First-principles data

* rhombohedral CBiO3 (R-3m): HSE06+D3 volume 14 Å³ per atom
* trigonal Al2Ga2N3P (P3m1), +0.8% uniaxial strain parallel to [1-100]: PBEsol volume 13 Å³ per atom
* monoclinic scandium aluminum bismuth oxide ScAlBi2O6 (Cm): r2SCAN volume 13 Å³ per atom
* tetragonal Al2PAs (P-4m2), -2.4% uniaxial strain parallel to [001]: PET-MAD-S 1.6 (machine-learned potential) volume 22 Å³ per atom
* cubic Ca-Cu compound CaCu5 (F-43m): SOGGA volume 14 Å³ per atom
* tetragonal sodium strontium bismuth fluoride Na2SrBiF (P4/mmm): PBEsol volume 24 Å³ per atom
* tetragonal Zn-In-Ga compound Zn2InGa (P4/mmm): r2SCAN+rVV10 volume 18 Å³ per atom
* trigonal indium selenide In2Se (P-3m1), (11-20) plane strained biaxially by -0.5%: PBEsol volume 26 Å³ per atom
* orthorhombic Ga3B2As5 (Imm2): PET-MAD-S 1.6+D3(BJ) (machine-learned potential) volume 18 Å³ per atom
* monoclinic Pb2Cs2BrCl5 (Cm): r2SCAN+rVV10 volume 34 Å³ per atom
* monoclinic SrGeSe2 (Cm): r2SCAN-L volume 29 Å³ per atom
* tetragonal Li2Rb2SeTe (P4mm): PBEsol+D3(BJ) volume 27 Å³ per atom
* tetragonal Sc-Hf-Ag compound Sc2HfAg (P4/mmm): vdW-DF3-opt2 volume 21 Å³ per atom
* hexagonal Ti-Ir compound TiIr3 (P63/mmc): r2SCAN volume 14 Å³ per atom [experiment: TiIr3 (Pm-3m): volume 14.36 Å³/atom (diffraction)]
* SnTe (R-3m): optPBE-vdW volume 36 Å³ per atom [experiment: SnTe (Fm-3m): volume 31.55 Å³/atom (diffraction)]
* cubic Ti-W-Ni compound Ti2WNi (Fm-3m), +1.5% uniaxial strain parallel to [001]: HSE06 volume 15 Å³ per atom
* LiTaF6 (C2/m): PBEsol volume 15 Å³ per atom
* LuNi4Ga (F-43m): r2SCAN volume 13 Å³ per atom
* rhombohedral scandium yttrium gallium nitride Sc2YGaN4 (R3m): LDA volume 11 Å³ per atom
* tetragonal indium gallium sulfide In5GaS8 (I-4), -2% uniaxial strain parallel to [110]: r2SCAN+D3(BJ)-ATM volume 22 Å³ per atom
* BeCd3S2Te2 (Cm): r2SCAN volume 27 Å³ per atom
* orthorhombic Sr-Mg-Sn compound SrMgSn (Pnma): N12 volume 29 Å³ per atom [experiment: volume 29.35 Å³/atom (diffraction)]
* orthorhombic Nb-W compound NbW3 (Immm): PET-OMAD-S (machine-learned potential) volume 16 Å³ per atom
* cubic La-Y-In-Cd compound LaYInCd (F-43m): MACE-MPA-0 (machine-learned potential) volume 29 Å³ per atom
* orthorhombic Ga2In2N3As (Pmm2), (010) plane strained biaxially by +2.4%: HSE03 volume 16 Å³ per atom
* CoPtSi2 (Pmn21): r2SCAN volume 13 Å³ per atom
* tetragonal Sr-Mg-Zn-Al compound SrMgZnAl2 (I-4m2): PBEsol volume 23 Å³ per atom
* monoclinic titanium niobium selenide TiNbSe4 (P2/m), (001) plane strained biaxially by -2%: r2SCAN+D3(BJ) volume 21 Å³ per atom
* tetragonal Na2N3I (P4/mbm): r2SCAN volume 19 Å³ per atom
* tetragonal silver copper scandium selenide AgCuSc2Se4 (I-4), at p = 4 GPa: PET-OMAD-S+D3(BJ) (machine-learned potential) volume 23 Å³ per atom
* gray antimony (Sb), (11-20) plane strained biaxially by +0.5%: PBEsol+SOC volume 30 Å³ per atom [experiment: unstrained Sb (R-3m): volume 30.21 Å³/atom (299 K, diffraction)]
* tetragonal scandium hafnium niobium oxide Sc2HfNbO (P4/mmm): CHGNet 0.3.0 (machine-learned potential) volume 18 Å³ per atom